Calculated properties

## Hf2PtGe (P21/m), +1.5% biaxial strain in the (001) plane, other dimensions held
PET-OMat-S (machine-learned potential) results
E(ε) − E(0): 8.429 meV/atom
direction-averaged in-plane stress σip (positive for tension): 4.559 GPa

## Co5GaAl4 (P4/mmm)
SOGGA results
formation energy per atom: -0.57 eV/atom

## Ru3Re (P6_3/mmc, no. 194)
MS1 results
remark: doubtful
N(E) within ~0.2 eV of EF: 0.600 states/eV per atom

## RbTiBr3 (P63/mmc)
GGA-PBEsol results
cell length a: 7.576 Å
unit-cell parameter c: 5.783 Å
density ρ: 4.309 g/cc
average nearest-neighbor distance: 2.829 Å
measured: a = 7.527, c = 6.316 Å (experimental cell quoted from ICSD 154257)

## AlNi12Si3 (P4/mmm, no. 123)
HSE12 results
N(E) within ~0.4 eV of EF: 0.476 states/eV per atom

## Ir2NbGe2 (I4/mmm)
vdW-DF2 results
N(E) within ~0.2 eV of EF: 0.644 states/eV per atom

## Cd5OTe4 (I-4m2, no. 119), pressure: 1.5 GPa
r²SCAN results
cell length a: 4.459 Å
unit-cell parameter c: 29.46 Å
density ρ: 6.172 g/cc
average nearest-neighbor distance: 2.646 Å
minimum distance from Te to its nearest neighbors: 2.790 Å
maximum first-shell Te–neighbour separation r_max: 2.820 Å

## NiPtCoSi3 (Pmm2, no. 25), (100) plane strained biaxially by +0.5%
DFT-LDA results
N(E) within ~0.2 eV of EF: 0.547 states/eV per atom

## Ni4Mn2NbTa (P4/mmm, no. 123), [001] axis strained uniaxially by -0.5%
r²SCAN results
cell length a: 3.693 Å
unit-cell parameter c: 7.459 Å
density ρ: 10.10 g/cc
average nearest-neighbor distance: 2.611 Å
minimum distance from Ni to its nearest neighbors: 2.611 Å
maximum first-shell Ni–neighbour separation r_max: 2.633 Å

## MnIrCoAl (F-43m)
GGA-PBEsol results
volume: 12.4 Å³/atom

## CoPt3Hf4 (Pm, no. 6)
GGA-PBEsol results
remark: without LO-TO splitting
ω_max(Γ): 192 cm-1

## AlNiTlF6 (P312, no. 149), (0001) plane strained biaxially by +1.2%
WC results
total magnetic moment per atom: 0.22 μ_B/atom

## AgKO2 (Pmmm, no. 47)
r²SCAN results
volume: 15.7 Å³/atom

## inverse perovskite InLa3N, (001) biaxial strain, ε∥ = +4.5%, ε⊥ = 0
AM05 results
N(E) within ~0.2 eV of EF: 0.541 states/eV per atom
E(ε) − E(0): 52.68 meV/atom
direction-averaged in-plane stress σip (positive for tension): 6.241 GPa

## Co3Ni3Pd2 (Pmmm)
HSE results
remark: doubtful: it includes the strain energy of another functional's geometry
formation energy per atom: -0.17 eV/atom

## PbSi6CGe6 (Cm, no. 8), (001) plane strained biaxially by -1%
BEEF-vdW results
volume: 20.8 Å³/atom